Computed values

With r²SCAN, we obtain for AsB₂Ga₂N₂Sb in Pm, monoclinic a density of states within about 0.4 eV of the Fermi level of 0.051 states/eV per atom and an energy of mixing from GaBNAs and GaBNSb in the Pmn21 structure of 31.33 meV/atom.

With GGA-PBEsol, we obtain for As₂CdO₇Sr in P-1, triclinic a volume of 13.7 Å³ per atom.

Calculations on a two-dimensional (2D) nanosheet of GeS₂Se₂Sn in Pm, monoclinic (thickness of 2 layers) with HSE06@PBE (remark: doubtful) yield an ionization potential of 6.61 eV.

With GGA-PBEsol, we obtain for a (11-20) slab of BrKO₃ (film thickness ~12 Å) an ionization potential of 6.53 eV.

With PET-OMat-S (machine-learned potential), we obtain for Al₂InLiP₄Sr in P-42m, tetragonal a volume of 24.0 Å³ per atom.

With PET-OMat-S (machine-learned potential), we obtain for TaAg4W3 in Im-3m an energy of formation of 1.03 eV per atom.

Calculations on a neutral silicon vacancy defect in MgO₄SiZn in I2₁2₁2₁, orthorhombic (supercell size: 28 atoms) with GGA-PBEsol yield a net spin moment of the cell of 4 μB and a largest spin moment on one atom of 0.636 μB.

Calculations on a neutral nitrogen interstitial in N₂NbTa in P-6m2, hexagonal (32-atom supercell, referenced to the pure elements) with LAK (remark: doubtful: it includes the strain energy of another functional's geometry) yield a defect formation energy of 5.43 eV.

Calculations on lithium replacing silver (next to 4 Ag and 8 In) in Ag₃In₂Sn in P4/mmm, tetragonal (Li doping level: 16.7%) with LDA yield a density of states within about 0.4 eV of the Fermi level of 0.329 states/eV per atom.

With SCAN, we obtain for PbCdSeTe in R3m (remark: doubtful: it includes the strain energy of another functional's geometry) an energy of formation of -0.46 eV per atom.

Calculations on the (10-10) facet of wurtzite TeZn (thickness t = 11.1 Å) with SevenNet-0 (machine-learned potential) yield a surface energy of 0.20 J/m². Experiment gives TeZn (F-43m) a surface energy of 0.56 J/m² ((110) face, fracture energy, fracture experiments).

With GGA-PBEsol, we obtain for zinc blende HgTe a lattice constant a of 6.510 Å, a density of 7.902 g/cm³, a mean distance to the nearest neighbour of 2.819 Å and a mean distance from Hg to its 4 nearest neighbours of 2.819 Å. Experimentally, it has a = 6.453 Å (zincblende, 300 K) and a density of 8.17 g/cm³.

With LDA, we obtain for the (100) facet of tetragonal O₂Zr (thickness t = 16.3 Å) an ionization potential of 6.05 eV.

With r²SCAN, we obtain for a neutral Li interstitial in calcite-type GaBO3 in R-3c (40-atom cell, from the pure elements) (remark: doubtful: it includes the strain energy of another functional's geometry) a defect formation energy of 1.98 eV.

Calculations on bismuth replacing selenium (site 3 of 3) in GaIn₃Se₃Te in P3m1, trigonal (site fraction 1/12) with PBE+D3(BJ) yield a substitution energy of 1.89 eV.

Calculations on AlIn2GaTe2Se2 in C2 with AM05 (remark: doubtful: the cell and its end members may not have kept one structure) yield an energy of mixing from In3GaTe2Se2 and Al3GaTe2Se2 in the C2 structure of 63.20 meV/atom.

Calculations on the (100) surface of YTiGe in P4/nmm (6.0 Å film) with GGA-PBEsol yield a mean distance to the nearest neighbour of 2.732 Å, a distance between the film's outermost nuclei of 4.014 Å and a shortest distance between two atoms of 2.605 Å.

With GGA-PBE, we obtain for BBe₂CsF₂O₃ in R32, rhombohedral a lattice constant a of 4.486 Å and a lattice constant c of 21.84 Å. When it is measured, a = 4.457, c = 21.31 Å (293 K, diffraction).

With optB88-vdW, we obtain for a sheet of Hf2SSe3 in C2/m (3 layers) an electron affinity of 5.29 eV.

Calculations on scandium replacing zirconium in cubic BaO₃Zr in Pm-3m, cubic (site fraction 1/8) with GGA-PBEsol yield a lattice constant a of 4.181 Å, a mean distance from the doped site to its 6 nearest neighbours of 2.104 Å and a change in volume per atom of -0.097 %.

With GGA-PBE, we obtain for arsenic replacing selenium in a sheet of Sb₂SeTe₂ (in-plane εxx = εyy = +1.2%, 1/7 substitution) a work function of 5.02 eV.

With rev-vdW-DF2, we obtain for a neutral selenium vacancy defect (site 4 of 4) in Ga₃InSe₄ in P3m1, trigonal (32-atom supercell, referenced to the pure elements) (remark: doubtful: it includes the strain energy of another functional's geometry) a defect formation energy of 2.85 eV.

Calculations on a neutral gallium-on-aluminum antisite defect in AlGaPSb in Pmm2, orthorhombic (32-atom supercell, referenced to the pure elements) with PET-OMat-S (machine-learned potential) yield a defect formation energy of 0.22 eV.

Calculations on the (010) surface of alpha-PbF2 in Pnma (7.8 Å film) with rVV10 yield an electron affinity of 2.63 eV.